{"compound": "Fe3Cu5", "space_group": "P4mm", "method": "EAM (force field)", "remark": "without LO-TO splitting", "highest-frequency Γ mode without LO–TO splitting [cm-1]": 277}
{"compound": "PbSiGe2", "space_group": "P-4m2", "method": "PBEsol", "remark": "without LO-TO splitting", "highest-frequency Γ mode without LO–TO splitting [cm-1]": 347}
{"compound": "KSrN", "space_group": "P4_2/mmc", "method": "PET-MAD-S 1.6 (machine-learned potential)", "remark": "without LO-TO splitting", "highest-frequency Γ mode without LO–TO splitting [cm-1]": 503}
{"compound": "GaAs", "space_group": "P6_3mc", "system": "fixed InAs cell", "method": "PBE", "remark": "without LO-TO splitting", "highest-frequency Γ mode without LO–TO splitting [cm-1]": 188, "experimental value": "unstrained GaAs (F-43m): highest zone-centre phonon = 268.2 cm⁻¹ (far-infrared ellipsometry)"}